Simulation summary

Calculations on La(BF$_{4}$)F$_{2}$ (space group P2$_{1}$) with r2SCAN+rVV10 yield a formation energy from the elements of -3.75 eV/atom. With DFT (r2SCAN), we obtain for Ca$_{2}$HfTiO$_{6}$ (space group P2$_{1}$/c) a net magnetic moment μ of 0.00 μB per atom. In experiments on Cs2PoI6 (Fm-3m), the volume is 45.52 Å³/atom (diffraction). With r2SCAN+rVV10, we obtain for Cs2PoI6 (space group Fm-3m) a volume per atom of 45.5 Å^3/atom. Calculations on CaThAs$_{2}$ (space group R$\bar{3}$m) with hybrid DFT (HSE06) yield a calculated band gap of 0.69 eV. Measurements on LiF (Fm-3m) find a density of 2.6 g/cm³ (single crystal, 293 K) and a cohesive energy of 4.4 eV per atom (298 K, enthalpy of atomization at 25 C). Calculations on LiF (space group R3m) with DFT (r2SCAN) yield a crystallographic density D$_{x}$ of 2.19 g/cm3, an energy above the lowest-energy combination of other phases of 35 meV/atom and an atomisation energy per atom of 4.36 eV/atom. Calculations on Bi$_{2}$O$_{2}$ICl (space group P4mm) with r2SCAN+rVV10 yield a net magnetic moment μ of 0.00 μB per atom. With r2SCAN, from the optical spectrum, we obtain for IrI2F2 (space group Cmmm) an intraband plasma frequency of 3.17 eV. Calculations on TiMo$_{2}$B$_{4}$ (space group Immm) with linear response in PBEsol yield an electron-phonon coupling constant of 0.41. With DFT-PBEsol, we obtain for Hf$_{2}$TaTc$_{2}$Ir (space group P4/mmm) a formation energy from the elements of -0.67 eV/atom. With Boltzmann equation in PET-MAD (on a structure that the potential relaxed and DFT didn't), we obtain for PdO2 (space group Pnnm) (temperature: 300) a phonon mean free path at which the normalized cumulative κ$_{L}$ reaches 0.5 (BTE with an MLFF, T = 300 K) of 52.7 nm. With r2SCAN+rVV10, we obtain for AuBr$_{2}$F (space group C2/m) a Br EFG V$_{zz}$ of 80.04 10²¹ V/m², an EFG asymmetry parameter η at Br of 0.03, a bromine-79 nuclear quadrupole resonance (NQR) frequency of 298.8 MHz and a ⁷⁹Br NQCC of 597.4 MHz. Calculations on ThMn2Al3 (space group P6/mmm) with DFT-PBE yield a formation energy from the elements of -0.30 eV/atom. Calculations on ZrTi$_{2}$O$_{3}$ (space group P$\bar{6}$2m) with r2SCAN+rVV10 yield a volume per atom of 10.9 Å^3/atom. Calculations on Li$_{2}$PdP (space group P6$_{3}$/mmc) with DFT (r2SCAN) yield a volume per atom of 14.3 Å^3/atom. With the Bethe-Salpeter equation (on r2SCAN's bands), we obtain for Mg$_{3}$CdTa$_{2}$O$_{9}$ (space group P3c1) (gap: G0W0) a Bethe-Salpeter binding energy E$_{b}$ of the first singlet exciton of 0.548 eV, an E(first bright exciton) − E(S$_{1}$) of 0.000 meV, an energy difference ΔE between the first non-dark singlet state and the lowest singlet state of 0.000 meV, a total oscillator strength per unit volume of the lowest-energy bright exciton of 0.67 per nm³, an oscillator strength of the first bright exciton along its strongest polarization direction of 1.0 per nm³ and an exciton singlet–triplet splitting of 142.9 meV. Experiment gives LiH (Fm-3m) an exciton binding energy of 40 meV, or 0.04 eV (single crystal, Wannier-Mott exciton, low temperature). Calculations on LiH (space group Fm-3m) with the Bethe-Salpeter equation (on r2SCAN's bands) yield a Bethe-Salpeter binding energy E$_{b}$ of the first singlet exciton of 0.340 eV, an E(first bright exciton) − E(S$_{1}$) of 0.000 meV, a total oscillator strength per unit volume of the lowest-energy bright exciton of 9.57 per nm³ and an oscillator strength of the first bright exciton along its strongest polarization direction of 9.6 per nm³.